Computed values

Ca7Sc16SnSe32 (No. 12)
functional: HSEsol
net magnetic moment μ: 0.0 Bohr magnetons per atom

Hf3Ge2 (No. 127), helium in an interstitial position
functional: DFT (r2SCAN)
He–host binding energy for a single guest atom: -2.43 eV
ΔV_rel(He_i): 3.5 Å3
M_tot(host cell + one He atom) − M_tot(host cell): 0.00 μB

Rb3K3Zn4Sn3Se13 (No. 160)
functional: r2SCAN+rVV10
ρ: 3.62 g/cm³
decomposition energy (negative if stable): 54 meV per atom
cohesive energy: 3.15 eV atom⁻¹
measured: Rb3K3Zn4Sn3Se13 (trigonal): density = 3.435 g/cm³ (single crystal, calculated from X-ray cell)

eta2-CuAl (C2/m)
functional: DFT (r2SCAN)
ρ: 5.49 g/cm³
decomposition energy (negative if stable): -13 meV per atom
cohesive energy: 3.98 eV atom⁻¹
DOS(EF): 0.19 per eV per atom
measured: density = 5.31 g/cm³ (η)

ZnBeSi2N4 (No. 82)
functional: DD-RSH-CAM with spin-orbit coupling
calculated E_gap: 5.6 eV

Sr8Ta15SbO48(1 -1 0) surface (No. 1)
functional: DFT (r2SCAN)
surface energy σ: 1.3 J/m2

NdBi (No. 225)
functional: r2SCAN+rVV10
ρ: 8.64 g/cm³
DOS(EF): 0.118 per eV per atom

CrB-type YSi
functional: DFT (r2SCAN)
heat of formation: -0.9 eV atom⁻¹
measured: formation enthalpy = -135 kJ/mol (298 K)

AgGa3As2Te2 (P-4m2)
functional: hybrid DFT (HSE06)
calculated smallest direct gap: 0.76 eV

beta-Sr2SiO4
functional: an estimate of Ce³⁺'s light (PBEsol ΔSCF and a learned potential's force constants)
estimated Stokes shift for trivalent cerium: 0.59 eV
predicted full width at half maximum of each of the two Ce³⁺ emission sub-bands at 300 K: 300 meV

GeAsTe3 (P21/m)
functional: r2SCAN+rVV10
calculated E_gap: 0.0 eV

Tb2NiIr (No. 11)
functional: DFT (r2SCAN)
remark: 4f moments left out
net magnetic moment μ: 0.0 Bohr magnetons per atom